* Rh2AgGa2(100) (P4/mbm), 7.1 Å film: PET-MAD-S 1.6 (machine-learned potential) surface energy σ 1.86 J/m2
* CoCu8(001) (I4/mmm), 5.3 Å film: GGA-PBEsol electron work function 4.78 eV
* Sr2SnS3(110) (C2/c), 10.8 Å film: HISS (remark: doubtful: it includes the strain energy of another functional's geometry) surface energy σ 0.56 J/m2
* chalcopyrite CuGaTe2, substitutional molybdenum impurity at the copper site (Mo_Cu), 1 in 16: PET-OMat-S+D3(BJ) (machine-learned potential) substitution energy E_sub 2.97 eV
* HgTlCl, (100)-oriented film, about 9 Å thick (on the ordered crystal's own axes): GGA-PBEsol E_vac − E_CBM 3.92 eV
* 4Hc-TaSe2 (P6_3mc), substitutional titanium impurity at the tantalum site (Ti_Ta) (site 1 of 2), 1 in 16: vdW-DF-cx (remark: doubtful: it includes the strain energy of another functional's geometry) substitution energy E_sub -0.49 eV
* inverse Heusler Fe2CoGe: GGA-PBEsol V/N 11.2 A^3/atom
* Pd4Ag5 (C2/m): SG4 density of electronic states g(E) within roughly 0.4 eV on either side of the Fermi level 0.528 states/eV per atom
* Ta2WSe4Te2 (P3m1), neutral Se vacancy (site 3 of 4), 36-atom cell: BEEF-vdW (remark: doubtful: the cells may differ in a second way, such as a distortion that only some of them made, so their differences needn't come from the stated change) density of electronic states g(E) within roughly 0.4 eV on either side of the Fermi level 0.459 states/eV per atom
* K2MnH6 (Fm-3m), substitutional rhenium impurity at the manganese site (Re_Mn), 1 in 4: r²SCAN cell length a 8.273 Å, average of the 6 shortest interatomic distances from the doping site 1.700 Å, lattice volume change on a per-atom basis 4.761 %
* Ti2MnFePt2Al2 (P-4m2), neutral Ti-on-Fe antisite, 32-atom cell: r²SCAN density of electronic states g(E) within roughly 0.4 eV on either side of the Fermi level 0.671 states/eV per atom, spin polarisation in the vicinity of the Fermi level -15.72 %, net spin magnetic moment per cell 17.88 μ_B, largest single-site spin moment (m_max) 3.077 μ_B
* AuZn2Ga, (110)-oriented film, about 7 Å thick, with Hf for the outermost Au: WC calculated energy gap 0.00 eV
* SrIrCoB2 (I-4m2): LDA density of electronic states g(E) within roughly 0.2 eV on either side of the Fermi level 0.221 states/eV per atom
* SrCaMgP2 (Cmc2_1): LDA (remark: doubtful: it includes the strain energy of another functional's geometry) formation enthalpy -1.13 eV/atom
* L10 NiFe (P4/mmm): optB86b-vdW density of electronic states g(E) within roughly 0.4 eV on either side of the Fermi level 0.849 states/eV per atom, spin polarisation in the vicinity of the Fermi level -27.29 %, largest single-site spin moment (m_max) 2.548 μ_B [lab value: NiFe (alloy, Fm-3m): ordered moment 2.6 μB (for Fe, neutron diffuse scattering)]
* hcp Ag (P63/mmc), (10-11) surface, 10.9 Å film: EAM (force field) surface energy σ 0.67 J/m2 [lab value: Ag (Fm-3m): mean surface energy 1.14 J/m² (crystal-vapour)]